First-principles data

* AlB2-type NbB2 (P6/mmm), ε = +2% along [11-20], all other strain components zero: DFT-PBE calculated bandgap energy 0.0 eV; vs experimental value: unstrained NbB2 (P6/mmm): band gap = 0 eV (a metal, no gap)
* tetragonal indium yttrium aluminum nitride (InYAl2N4) (I-4): DFT-PBE calculated bandgap energy 1.9 eV
* zinc-blende AlAs (F-43m), +1.5% uniaxial strain along [001]: GW (G₀W₀@PBE) calculated bandgap energy 2.0 eV; vs experimental value: unstrained AlAs (F-43m): band gap = 2.23 eV (4 K)
* hexagonal BN (P63/mmc): HSE06@PBE calculated bandgap energy 2.6 eV; vs experimental value: BN (phase not stated): band gap = 6.0 eV
* tetragonal PbTiO3 (P4mm), at 5 GPa: GLLB-SC calculated bandgap energy 3.0 eV
* C54 TiSi2 (Fddd), at 4 GPa: optB88-vdW calculated bandgap energy 0.0 eV; vs experimental value: TiSi2 (face-centred orthorhombic, Fddd) at ambient pressure: band gap = 0 eV (a metal, no gap)
* rock-salt NaBr: hybrid DFT (HSE06) calculated bandgap energy 5.3 eV; vs experimental value: band gap = 7.1 eV
* rock-salt ZrN (Fm-3m), at p = 8 GPa: optB88-vdW calculated bandgap energy 0.0 eV; vs experimental value: ZrN (Fm-3m) at ambient pressure: band gap = 0 eV (a metal, no gap)
* K2ClF (P4/mmm): LAK calculated bandgap energy 5.7 eV
* cubic barium boride (BaB6) (Pm-3m), with the lattice vectors of CaB6: DFT-PBE calculated bandgap energy 0.0 eV
* 3C-SiC (F-43m), +2% uniaxial strain along [110]: GW (G₀W₀@PBE) calculated bandgap energy 2.0 eV; vs experimental value: unstrained SiC (cubic, F-43m): band gap = 2.39 eV (300 K)
* rock-salt BaS (Fm-3m): HSE06@PBE calculated bandgap energy 3.0 eV; vs experimental value: band gap = 4.0 eV
* rhombohedral K2SrC2O6 (R-3m), with the lattice vectors of K2CaC2O6: WC calculated bandgap energy 4.2 eV
* rock-salt KI: hybrid DFT (HSE06) calculated bandgap energy 4.9 eV; vs experimental value: band gap = 6.0 eV (rocksalt)
* CuAu-ordered GaAlN2: rSCAN calculated bandgap energy 3.4 eV
* tetragonal barium beryllium nitride (Ba2BeN2) (I4/mmm): HSE06@PBE calculated bandgap energy 1.7 eV